First-principles data

Rh4Sn5 (Fmmm, No. 69) by r2SCAN → V/N 19.5 Å³/atom
NiPdCu2 (P4/mmm, No. 123) by r2SCAN → V/N 12.2 Å³/atom
Li4YTaO6 (C2, No. 5) by r2SCAN → V/N 10.6 Å³/atom
Ca2Ni2Sn3 (C2/m, No. 12) by r2SCAN → V/N 21.5 Å³/atom
Cs3Pu3SnS8 (R-3m, No. 166) by r²SCAN+rVV10 → V/N 31.0 Å³/atom
AgGaSiO4 (I-4, No. 82) by r2SCAN → V/N 14.0 Å³/atom
ThTcI (R-3m, No. 166) by r²SCAN+rVV10 → V/N 30.4 Å³/atom
Zr4SnSe8 (R-3m, No. 166) by r²SCAN+rVV10 → V/N 26.3 Å³/atom
Cs2NaCl3 (Cmcm) by r²SCAN+rVV10 → V/N 33.6 Å³/atom
C9H12CuN4O4 (P-1, No. 2) by r²SCAN+rVV10 → V/N 9.2 Å³/atom
K4NaCuO2S (P4/mmm, No. 123) by r²SCAN+rVV10 → V/N 24.7 Å³/atom
YFe5 (F-43m, No. 216) by r2SCAN → V/N 14.4 Å³/atom [observed: YFe5 (P6/mmm): volume 13.90 Å³/atom (diffraction)]